Simulation summary

- WMo3S6Se2 (space group P3m1), +4.5% biaxial strain in the (0001) plane: PBE+D3(BJ) energy relative to the unstrained structure 54.42 meV/atom, average in-plane stress (σxx + σyy)/2 (tensile > 0) 10.27 GPa
- 19H-silicon carbide (space group P3m1, #156), (0001) in-plane biaxial strain of +3%, no out-of-plane cell relaxation: DFT (r2SCAN) energy relative to the unstrained structure 34.06 meV/atom, average in-plane stress (σxx + σyy)/2 (tensile > 0) 16.59 GPa
- In4Al2P5Sb (space group Pm), -3% uniaxial strain along [001]: DFT-PBEsol longest Sb–neighbour distance in the first coordination sphere 2.739 Å, mean transverse normal strain 0.727 %
- AlAsS4 (space group Cmmm, #65), in the AlVS4 lattice: DFT-PBEsol mean nearest-neighbor separation 2.299 Å, ⟨d⟩ from the As site to its 6 NNs 2.356 Å
- K2AuCuO4 (space group Amm2): SevenNet-0 (machine-learned potential) bulk modulus K 39 GPa
- Fe2CoPd3Ni2 (space group Pmmm, #47), +1.5% (100) biaxial strain: DFT (LDA) spin polarization P close to the Fermi level -55.50 %, max. atomic spin moment ms 2.869 μ_B, energy relative to the unstrained structure 4.334 meV/atom, average in-plane stress (σxx + σyy)/2 (tensile > 0) 3.685 GPa
- MgZnW2O8 (space group P2, #3): DFT-PBE (remark: doubtful: it includes the strain energy of another functional's geometry) formation enthalpy -2.23 eV atom⁻¹
- TaPO5 (space group C2/c, #15), -1.2% (100) biaxial strain: DFT-PBEsol cell volume per atom 12.6 Å³/atom; vs measured: unstrained TaPO5 (P21/c): volume 14.08 Å³/atom (diffraction)
- L10 PtCo (space group P4/mmm, #123): DFT-PBEsol (remark: not the ground state; doubtful: the run may have ended in a false, metastable or unconverged electronic or spin state) density 16.39 g/cc, mean nearest-neighbor separation 2.617 Å, lattice parameter along the a axis 2.659 Å, unit cell dimension c 3.640 Å, ⟨d⟩ from the Co site to its 12 NNs 2.631 Å; vs measured: a = 2.691, c = 3.684 Å (diffraction); PtCo (phase not stated): density 15.74 g/cm³ (annealed, partially ordered)
- LiInOTe (space group Pmm2), -1.5% biaxial strain in the (001) plane: DFT-PBE (remark: doubtful) min. O–1NN distance 2.154 Å, longest O–neighbour distance in the first coordination sphere 2.155 Å
- WZ gallium arsenide, +2.4% (0001) biaxial strain: DFT (LDA) cell volume per atom 23.1 Å³/atom; vs measured: unstrained GaAs (F-43m): volume 22.59 Å³/atom (diffraction)
- InCr2FeO4Cl4, sheet: DFT-PBEsol (remark: not the ground state) max. atomic spin moment ms 3.830 μ_B